DFT results

| compound | symmetry | case | functional | remark | result | expt. |
|---|---|---|---|---|---|---|
| zinc-blende GaN | F-43m | - | SCAN | - | calculated lowest direct bandgap 2.08 eV | band gap 3.23 eV (cubic, 300 K) |
| CeIn3 | Pm-3m | - | DFT (PBEsol) | - | Ce spin moment 0.65 Bohr magnetons | ordered moment 0.65 μB (AuCu3 type, for Ce) |
| EuBiW2O9 | Pnma | - | PBE0 | - | net magnetization 0.46 μB per atom | - |
| perite PbBiO2Cl | - | - | vdW-DF-cx | - | a-axis length 5.628 Å; unit cell dimension b 12.253 Å; lattice parameter c 5.585 Å | a = 5.627, b = 12.425, c = 5.575 Å (diffraction, on the paper's own axes) |
| C15 GdFe2 | - | - | DFT (PBE) | - | Gd spin moment 7.31 Bohr magnetons; Fe spin moment 2.12 Bohr magnetons | - |
| RbC8 | Fddd | - | DFT (PBEsol) | - | a-axis length 4.954 Å; unit cell dimension b 8.581 Å; lattice parameter c 22.267 Å | a = 4.94, c = 22.73 Å (KC8 type, on the paper's own axes) |
| Cd4P2I3 | Pbca | - | SCAN | - | a-axis length 12.654 Å; unit cell dimension b 13.002 Å; lattice parameter c 12.757 Å | a = 12.654, b = 12.89, c = 12.725 Å (diffraction, on the paper's own axes) |
| CsCuS6 | P-1 | - | HSEsol | - | calculated lowest direct bandgap 2.20 eV | band gap 2.2 eV |
| KSb | P21/c | geometry: r2SCAN-rVV10 | B3LYP | - | calculated VBM–CBM gap 1.66 eV | band gap 0.9 eV |
| fluorite-type SrCl2 | Fm-3m | - | RPBE | without LO-TO splitting | highest phonon wavenumber at q = 0 (without LO–TO splitting) 159 cm⁻¹ | - |
| zinc blende AlAs | F-43m | - | vdW-DF-cx | without LO-TO splitting | highest phonon wavenumber at q = 0 (without LO–TO splitting) 352 cm⁻¹ | highest zone-centre phonon 363 cm⁻¹ (zinc blende, Raman) |
| andradite (Ca3Fe2Si3O12) | - | - | DFT (PBEsol) | - | atomic volume 10.9 Å³ per atom | volume 10.97 Å³/atom (293 K, diffraction) |